Computed values

F3 Li1 Ra1 (space group Pm-3m, no. 221) was studied in r2SCAN0, where its magnetic moment equals 0.00 μB/atom.

LiZnHB2O5 (space group P1) was studied in HSE, where its calculated band gap equals 6.03 eV.

Cr1 F6 K1 Rb2 (space group Fm-3m, no. 225) was studied in the calculation of magnetocrystalline anisotropy (cubic symmetry alone, to second order), where its self-consistent anisotropy constant K in r2SCAN equals 0.00 MJ/m³, its self-consistent anisotropy energy per magnetic atom in r2SCAN equals 0.000 meV, its self-consistent anisotropy field in r2SCAN equals 0.0 T, its self-consistent bound on the energy product in r2SCAN equals 0 kJ/m³ and its self-consistent magnetic hardness κ in r2SCAN equals 0.00.

Within HSE, Cu2 I6 In1 Na1 (space group C2/m, no. 12) is found to have a calculated least direct gap of 0.82 eV.

Within r2SCAN+U, Li2NiTiO4 (space group I4/mmm) is found to have a density of 4.50 g/cm³.

KOsF6 (space group R-3) was studied in r2SCAN+rVV10, where its volume equals 13.9 Å³/atom. Experiment gives KOsF6 (R-3) a volume of 15.14 Å³/atom (diffraction).

Within r²SCAN, H6 Li3 V1 (space group R-3, no. 148) is found to have a calculated least direct gap of 0.94 eV.

B1 Co3 Mn1 (space group Pm-3m, no. 221) was studied in r²SCAN, where its formation energy equals 0.02 eV/atom.

K2 Ni1 O2 (space group Immm, no. 71) was studied in r2SCAN+rVV10, where its shear modulus equals 35 GPa and its Young's modulus equals 91 GPa.

In1 Pb3 Te4 (space group Fm-3m, no. 225) was studied in r2SCAN+rVV10, where its shear modulus equals 23 GPa and its Young's modulus equals 58 GPa.

In1 Mg1 Sc1 (space group P3m1, no. 156) was studied in r²SCAN, where its bulk modulus equals 60 GPa.

Within GGA-PBE, TiIrP (space group F-43m) is found to have a formation energy of -0.92 eV/atom.

Within r²SCAN, K2NiMnTe3 (space group Cm) is found to have a formation energy of -0.72 eV/atom.

Within r2SCAN+U, Br2 O1 V2 (space group Fddd, no. 70) is found to have a calculated least direct gap of 1.68 eV.

Within r²SCAN, ScZnIn (space group P63mc) is found to have a volume of 20.1 Å³/atom.

Ta4 W3 (space group I4/mmm, no. 139) was studied in r²SCAN, where its magnetic moment equals 0.00 μB/atom.

Within GGA-PBE, Cl4 Cs1 Fe1 (space group I4_1/a, no. 88) is found to have a formation energy of -1.32 eV/atom.

Within r²SCAN, La5 O11 Re2 (space group P1, no. 1) is found to have a magnetic moment of 0.00 μB/atom.

Within r²SCAN, F6 Ni2 Sr1 (space group I-42m, no. 121) is found to have a magnetic moment of 0.00 μB/atom.

Within r2SCAN+U, NiTeO3·H2O (space group Cc, no. 9) is found to have a volume of 11.9 Å³/atom.

Co1 In7 Ni14 (space group Cm, no. 8) was studied in r²SCAN (remark: the magnetic order is undecided), where its magnetic moment equals 0.00 μB/atom.

Na13 Ni7 O20 (space group P2/m, no. 10) was studied in r2SCAN+U, where its calculated band gap equals 0.72 eV.

Re2Rh2Ir (space group R3m) was studied in r²SCAN, where its magnetic moment equals 0.00 μB/atom.

Within HSE, Ba1 Ni1 S2 (space group P4/nmm, no. 129) is found to have a calculated band gap of 0.82 eV.

Al4 Cu1 P3 S2 (space group I-4m2, no. 119) was studied in r2SCAN+rVV10, where its density equals 2.79 g/cm³, its energy above competing phases equals 17 meV/atom and its cohesive energy equals 4.40 eV/atom.

Within r2SCANh, Cu1 F6 K2 Mo1 (space group P-3m1, no. 164) is found to have a calculated least direct gap of 2.86 eV and a density of 3.70 g/cm³.

F5 Sc1 Sr1 (space group C2/c, no. 15) was studied in r²SCAN, where its formation energy equals -4.22 eV/atom.

Within r2SCAN+U+rVV10, Fe1 I6 Li1 Mo1 (space group P312, no. 149) is found to have a magnetic moment of 0.00 μB/atom.

potassium dawsonite (KAl(CO3)(OH)2) was studied in DD-r2SCANH, where its excess of the least direct gap over the band gap by DD-r2SCANH equals 0.00 eV.

Gd3 N1 O1 Se2 (space group C2/m, no. 12) was studied in r²SCAN, where its density equals 7.30 g/cm³, its energy above competing phases equals 1 meV/atom and its cohesive energy equals 6.04 eV/atom.

Within r²SCAN, Ba3 Mg1 Si3 Zn2 (space group P-62m, no. 189) is found to have a density of 4.28 g/cm³, an energy above competing phases of 53 meV/atom, a cohesive energy of 3.17 eV/atom and a states at Fermi level of 0.18 per eV per atom.

Br6 K2 Se1 (space group Fm-3m, no. 225) was studied in r²SCAN, where its density equals 3.64 g/cm³, its energy above competing phases equals 7 meV/atom and its cohesive energy equals 2.36 eV/atom.